According to DFT (LDA), GeSiO4 in C2 has a lattice constant a of 4.889 Å, a lattice constant b of 8.876 Å, a lattice constant c of 8.261 Å, a density of 3.052 g/cm³, a mean distance to the nearest neighbour of 1.641 Å and a β of the conventional cell of 91.03 °.
According to DFT-PBEsol, monoclinic cobalt monogermanide (+4.5% shear strain between [010] and [100]) has a density of states within about 0.2 eV of the Fermi level of 0.568 states/eV per atom, an energy relative to the unstrained cell of 8.929 meV/atom and a shear stress of 4.907 GPa.
At the MACE-MPA-0 (machine-learned potential) level, ZrSn2SiO8 in #12 shows a shear modulus (Hill average) of 99.35 GPa, a Young's modulus (Hill average) of 253.8 GPa, a Poisson's ratio (Hill average) of 0.277, a longitudinal speed of sound in a polycrystal of 7.430 km/s, a transverse speed of sound in a polycrystal of 4.126 km/s and an elastic Debye temperature of 606.2 K.
According to DFT-PBE, rutile tin(IV) oxide in #136 has a computed smallest direct gap of 1.013 eV. Experimentally, SnO2 (P42/mnm) has a band gap of 3.5 eV (n-type electrode).
At the DFT (r2SCAN) level, NiSe in P42/mmc (-1.5% uniaxial strain along [001]) shows a volume of 18 Å³/atom. In experiments on unstrained NiSe (P63/mmc), the volume is 15.51 Å³/atom (diffraction).
At the PBE+D3(BJ) level, ZrPbSe4 in #164 shows a volume of 25 Å³/atom.
At the SevenNet-0 (machine-learned potential) level, LiScF4 in R-3m (on the lattice of LiGaF4) (remark: without LO-TO splitting) shows a highest zone-center phonon frequency of 535 cm-1.
According to DFT-PBE, W2TiRuO8 in #6 (+1% biaxial strain in the (001) plane) has a longest distance from W to its first shell of neighbours of 2.084 Å and a strain normal to the (001) plane of -1.183 %.
At the PBE+D3(BJ) level, BiSbTe3 in #11 (+1% biaxial strain in the (001) plane) shows a lattice constant a of 7.558 Å, a lattice constant b of 4.353 Å, a lattice constant c of 10.37 Å, a density of 7.148 g/cm³, a mean distance to the nearest neighbour of 3.030 Å and a shortest distance from Te to its first shell of neighbours of 2.946 Å.
At the PET-MAD-S 1.6 (machine-learned potential) level, BiScAlN3 in P3m1 (remark: without LO-TO splitting) shows a highest zone-center phonon frequency of 628 cm-1.
At the DFT-PBE level, MgSnN2 in R3m (remark: doubtful: it includes the strain energy of another functional's geometry) shows a formation energy of -0.2 eV/atom.
According to DFT-PBEsol, fluorite-type nickel disilicide (-4.5% uniaxial strain along [001]) has a volume of 13 Å³/atom. As measured, unstrained NiSi2 (Fm-3m) has a volume of 13.17 Å³/atom (diffraction).